DFT results

r2SCAN+rVV10 gives SrPo in Fm-3m a density of 6.23 g/cm^3, a signed distance to the hull of all other phases (positive above) of -368 meV per atom and a cohesive energy (E_coh) of 3.96 eV atom⁻¹. In the lab, it shows a density of 6.3 g/cm³ (halite type).
DFT-r2SCAN gives ZrH in R-3m, no. 166 a density of 5.75 g/cm^3, a signed distance to the hull of all other phases (positive above) of 89 meV per atom, a cohesive energy (E_coh) of 4.41 eV atom⁻¹ and a Fermi-level density of states of 0.60 per eV per atom.
r2SCAN+rVV10 gives CsKHgCl4 in Ama2 a net magnetization of 0.00 Bohr magnetons per atom.
DFT-HSE06 gives Be3SrO4 in P-62c, no. 190 a calculated minimum direct band gap of 5.75 eV.
a learned potential, which relaxed it where DFT didn't gives Mn6Y2O9 in P-31m, no. 162 a volume V from ML-potential-only geometry optimization of 12.16 A^3/atom, a MLIP formation energy of the MLIP-relaxed structure of -2.530 eV atom⁻¹ and an energy above the hull after geometry optimization with a machine-learning force field alone of 82 meV per atom.
r2SCAN+U predicts that Ta2RuFeO8 in Imm2, no. 44 has a net magnetization of 0.00 Bohr magnetons per atom.
DFT-HSE06 gives KB2PO6 in Cc a calculated minimum direct band gap of 8.05 eV.
DFT-PBE gives Na2LiBN2 in P42/mnm a V/N of 13.1 A^3/atom.
r2SCAN+rVV10 gives BeF2 in P41212, no. 92 a density of 2.41 g/cm^3, a signed distance to the hull of all other phases (positive above) of 9 meV per atom and a cohesive energy (E_coh) of 5.40 eV atom⁻¹. In the lab, BeF2 (amorphous, glass) shows a density of 1.99 g/cm³. In the lab, BeF2 (phase not stated) shows a cohesive energy of 5.13 eV per atom (heats of formation).
DFT-r2SCAN gives VCu6O8Br in Fm-3m, no. 225 a calculated band gap of 0.00 eV.
DFT-r2SCAN gives LuLi3F6 in P-31c, no. 163 a density of 4.83 g/cm^3 and a cohesive energy (E_coh) of 5.04 eV atom⁻¹.
DFT-r2SCAN predicts that Al2Ba3Ge3 in P-62m, no. 189 has a signed distance to the hull of all other phases (positive above) of 37 meV per atom.
r2SCAN+D4 gives IrO2F3 in C2/m a heat of formation of -1.03 eV atom⁻¹.
DFT-r2SCAN gives inverse perovskite AuK3O a V/N of 28.5 A^3/atom. Measurements on AuK3O (Pm-3m) find a volume of 28.78 Å³/atom (diffraction).
r2SCAN+U predicts that Sr3Mn2Re2O12 in P21 has a heat of formation of -2.47 eV atom⁻¹.
DFT-r2SCAN gives ReCuO4 in F-43m, no. 216 (nonmagnetic calculation) a V/N of 25.7 A^3/atom.
DFT-r2SCAN gives Be4RhTi in Cmmm, no. 65 a V/N of 10.6 A^3/atom.
DFT-r2SCAN gives Rb2AgGaF6 in Fm-3m a net magnetization of 0.00 Bohr magnetons per atom.
DFT-r2SCAN gives Zr6Sb2As in P-62m, no. 189 a V/N of 21.8 A^3/atom.
DFT-r2SCAN gives Gd2Ir11B4 in C2/m a max. atomic moment of 7.09 Bohr magnetons, a μ_0M_s of 0.69 T, a Fermi-level spin polarization magnitude of 11 % and a ferromagnetic stabilization energy relative to the lowest competing magnetic order of 1 meV per magnetic atom.
DFT-r2SCAN gives Pb2BO3I in P321, no. 150 a net magnetization of 0.00 Bohr magnetons per atom.
r2SCAN+rVV10 predicts that ordered Cs0.5Rb0.5KPt in P-3m1, no. 164 has a bulk modulus B0 of 20 GPa.
DFT-r2SCAN predicts that MnV3Zr2 in R-3m, no. 166 has a net magnetization of 0.28 Bohr magnetons per atom.
DFT-PBE gives MgEuLa in Fmmm, no. 69 a net magnetization of 0.00 Bohr magnetons per atom.
r2SCAN+rVV10 predicts that BiCuSeCl2 in Cmcm has a density of 6.20 g/cm^3, a signed distance to the hull of all other phases (positive above) of 36 meV per atom and a cohesive energy (E_coh) of 3.14 eV atom⁻¹.
DFT-r2SCAN predicts that Ga2InCs in Imm2, no. 44 has a heat of formation of -0.24 eV atom⁻¹.
DFT-PBE gives ZrSiSb in P4/nmm, no. 129 a density of 6.51 g/cm^3, a signed distance to the hull of all other phases (positive above) of 32 meV per atom, a cohesive energy (E_coh) of 5.08 eV atom⁻¹ and a Fermi-level density of states of 0.36 per eV per atom.
DFT-r2SCAN predicts that Al5Mn8Ta3 in Pm-3m, no. 221 has a density of 7.97 g/cm^3, a signed distance to the hull of all other phases (positive above) of 18 meV per atom, a cohesive energy (E_coh) of 4.47 eV atom⁻¹ and a Fermi-level density of states of 0.40 per eV per atom.
DFT-r2SCAN gives Nb2CN in R3m a bulk modulus B0 of 308 GPa.
r2SCAN+U+rVV10 predicts that MnMoO4 in I-4 has a max. atomic moment of 4.00 Bohr magnetons, a μ_0M_s of 0.00 T and a ferromagnetic stabilization energy relative to the lowest competing magnetic order of -9.6 meV per magnetic atom.
DFT-r2SCAN gives W2CuTlO8 in P2, no. 3 a heat of formation of -1.75 eV atom⁻¹.
DFT-r2SCAN predicts that GaNa3SiO5 in Pna21, no. 33 has a density of 3.17 g/cm^3, a signed distance to the hull of all other phases (positive above) of 3 meV per atom and a cohesive energy (E_coh) of 4.85 eV atom⁻¹.